First-principles data

According to RPBE, 4H-Ag [P63/mmc] has a lattice parameter a of 2.976 Å and a lattice parameter c of 9.749 Å. Measurements on it find a = 2.886, c = 10 Å (diffraction).
At the optB88-vdW//r2SCAN+rVV10 level, the reaction [C4H9S]* + AlCl3 → Cl* + [C4H9S]AlCl2 at a full inhibitor layer of butanethiol (bound by BuSH → C4H9S* + ½ H2; 5.7 per nm²) on bare Ru(0001) slab (A = 1.57 nm² per cell) (remark: not checked against measurements; the separated products may be too high) shows an energy of the separated products relative to the separated reactants of 1.44 eV.
At the LAK on r2SCAN geometries level, an O atom (bonded to 4 In; 3.77 Å from the defect) at interstitial H (charge +1; as a hydroxyl; nearest metals In at 2.4 Å, Ga at 2.7 Å, In at 2.7 Å, In at 2.8 Å and In at 2.9 Å) in non-crystalline In-Ga oxide of metal composition In:Ga = 3:1 (remark: such values missed their lab check; a learned potential made the glass) shows a ¹⁷O quadrupolar coupling constant C_Q of 1.42 MHz.
According to r2SCAN meta-GGA, interstitial O in a non-crystalline In-Ga-Zn mixed oxide (In:Ga:Zn = 2:1:1 by moles of metal) (at a site where it rests at charge 0 as a peroxide ion, with O bonded to Ga at 1.87 Å, In at 2.22 Å, and O bonded to Zn at 2.12 Å, In at 2.13 Å, In at 2.50 Å) (remark: a learned potential made the glass; not checked against measurements, and a related check on crystals missed; one site in one model; includes a lasting rearrangement of the glass) has a (0/−2) level relative to the valence band maximum of 0.55 eV.
At the transition-state theory on r2SCAN+rVV10 level, the reaction [C2H3O2]* + Mo(PhEt)2 → [C2H3O2]Mo(PhEt)* + PhEt (Mo(PhEt)2 = bis(ethylbenzene)molybdenum) at a full inhibitor layer of acetic acid (bound by AcOH + NH2* → C2H3O2* + NH3; 4.3 per nm²) on amorphous Si$_{3}$N$_{4}$, surface groups: 4.3 NH$_{2}$/nm² + 4.3 NH/nm² (1.16 nm² periodic slab, gas held at 10 Pa) (remark: not checked against measurements; crowded by its periodic images; from a constrained structure, not a true saddle; its edge-sharing tetrahedra may be unusually reactive; one patch of a glass that a learned potential made; the slab has a lower form; the top may be a constrained point on the way into the layer; with estimated vibrations) shows an Arrhenius activation energy referenced to the adsorbed state at 250 °C of 2.51 eV, a log10 of the attempt frequency for reaction from the adsorbed state in s⁻¹ at 250 °C of 11.6 and a log10 of the rate constant from the adsorbed state in s⁻¹ at 250 °C of -12.6.
At the HSE06 hybrid DFT level, w-GaN with Be at 12.5% of the metal sites and charge-balancing vacancies at 4.17% of the N sites (cell and ions relaxed to zero stress, single Ga$_{42}$Be$_{6}$N$_{46}$ SQS cell) (remark: the same calculation in r2SCAN+rVV10 missed its lab check) shows a high-frequency dielectric constant perpendicular to the c axis of 4.96 and an ε$_{∞}$ parallel to c of 5.07.
According to DFT (PBEsol), substitutional sulfur on the carbon site in 3C-silicon carbide (charge state +2) has a S–Si interatomic distance (4 closest Si neighbours) of 2.18 Å and a S–Si stretching force constant for the 4 nearest Si neighbors of 8.7 eV/Å².
At the r2SCAN meta-GGA level, an O atom (bonded to 1 In and 3 Zn; to 1 In and 2 Zn without the defect; 2.84 Å from the defect) at an O vacancy holding two H (charge +2; as one H on metal and a hydroxyl; the missing O was bonded to 1 In and 3 Zn; nearest metals Zn at 2.0 Å, Zn at 2.3 Å, Zn at 2.4 Å, In at 2.4 Å and Zn at 3.2 Å) in non-crystalline In-Zn oxide of metal composition In:Zn = 1:3 (remark: not checked against measurements; a learned potential made the glass; without the cell's charged background, about 0.2 eV higher per unit of positive charge; with the core hole its sign may differ) shows an initial-state chemical shift of the O 1s binding energy from its mean in the defect-free film of 0.27 eV and an initial-state O 1s core-level binding energy shift relative to the same atom in the defect-free structure of 0.76 eV.
According to LAK on r2SCAN geometries, an O atom (bonded to 1 In, 1 Ga and 1 Zn; 2.93 Å from the defect) at an O vacancy (charge 0; the missing O was bonded to 3 In and 1 Zn; nearest metals In at 1.3 Å, In at 2.1 Å, Zn at 2.2 Å, In at 2.9 Å and Ga at 3.0 Å) in amorphous InGaZnO4 (remark: such values missed their lab check; a learned potential made the glass) has a ¹⁷O quadrupolar coupling constant C_Q of 4.55 MHz.
At the DFT (PBEsol) level, Ru$_\text{i}$ migration in rutile germanium dioxide (path: the lowest for long-range travel along one line, charge +2) (remark: not checked against measurements) shows an E$_{mig}$ of 2.63 eV.
According to RPBE + a wind-force scattering model, the jump of one host Ni atom into a neighboring Ni vacancy in Ni2Si [Pnma] (2.61 Å jump with fractional vector 0.37, 0, 0.27, from the 4c Ni site whose nearest neighbor is Si at 2.32 Å to the 4c Ni site whose nearest neighbor is Si at 2.29 Å) (remark: the same calculation in r2SCAN missed its lab check; its sign is often wrong in transition metals) has a wind effective charge–resistivity product K for current along the hop direction (negative if the atom is pushed with the electrons) of -79 μΩ-cm.
At the ωB97X-D3(BJ) level, SiCl$_{4}$ + SiH$_{2}$ → SiH$_{2}$ClSiCl$_{3}$ (insertion, gas phase) shows a Hirshfeld atomic charge of the silicon at the reaction centre in the product of 0.25 e.
At the rev-vdW-DF2 level, a 3-atom Ru nucleus on low-cristobalite SiO$_{2}$(101) covered with 4.9 Si-CH$_{3}$ moieties per nm² (unreacted adsorbed state) (remark: the same calculation in r2SCAN+rVV10 missed its lab check; rests on an intact structure that is metastable against reacting with the surface; the flat form isn't level) shows an energy of the heaped or upright form less the flat-lying form of -0.83 eV.
At the ωB97M-V/SMD//B3LYP-D4 level, HF-mediated Si–O bond scission in aqueous Si(OH)$_{3}$-OTi(OH)$_{3}$ (a molecular model of titanium silicate) (with 3 extra explicit water molecules and 1 M etchant, via an associative route) (remark: this method missed its lab check; includes the metal's uptake of water; the metal may hold too few waters; forms with a further bridge, which can be much lower, were left out) shows a relative Gibbs energy of the post-reaction complex (25 °C, separated reactants as zero) of 5.9 kJ/mol.
According to B2GP-PLYP-D3(BJ)//ωB97X-D3(BJ), the polar dissociation of an isolated NiO(OH) molecule to NiO⁺ and OH⁻ by electron impact (remark: not checked against measurements) has a thermodynamic threshold energy at 0 K of 10.42 eV.
At the r2SCAN+rVV10 level, the reaction PH2(tBu) → PH(tBu)* + H* (PH2(tBu) = (tert-butyl)phosphine) on amorphous Al$_{2}$O$_{3}$ film surface with an areal OH density of 7.2/nm² (A = 1.11 nm² per cell) (remark: one patch of a glass that a learned potential made; the slab has a lower form) shows a q$_{Bader}$ of the reacting O atom at the transition state of -1.50 e, a q$_{Bader}$ of the reacting Al atom at the transition state of 2.56 e, a q$_{Bader}$ of the reacting P atom at the transition state of 1.41 e and a q$_{Bader}$ of the reacting H atom at the transition state of -0.60 e.